Computed values

Within r2SCAN+rVV10, C6H16Br4N2Pb in P21/c is found to have a volume of 13 Å³ per atom. Experimentally, it has a volume of 13.35 Å³/atom (173 K, diffraction).

Within r²SCAN, Cs2 F6 Rh1 in I4/mmm is found to have an electron mass (in the ab plane) of 12 m_e and an electron mass (along c) of 17 m_e.

Ba2Bi2O5 in P4/mmm was studied in r²SCAN, where its formation energy equals -2.0 eV per atom.

Al3 Mg1 Zr12 in P4/mmm was studied in r²SCAN, where its bulk modulus equals 97 GPa.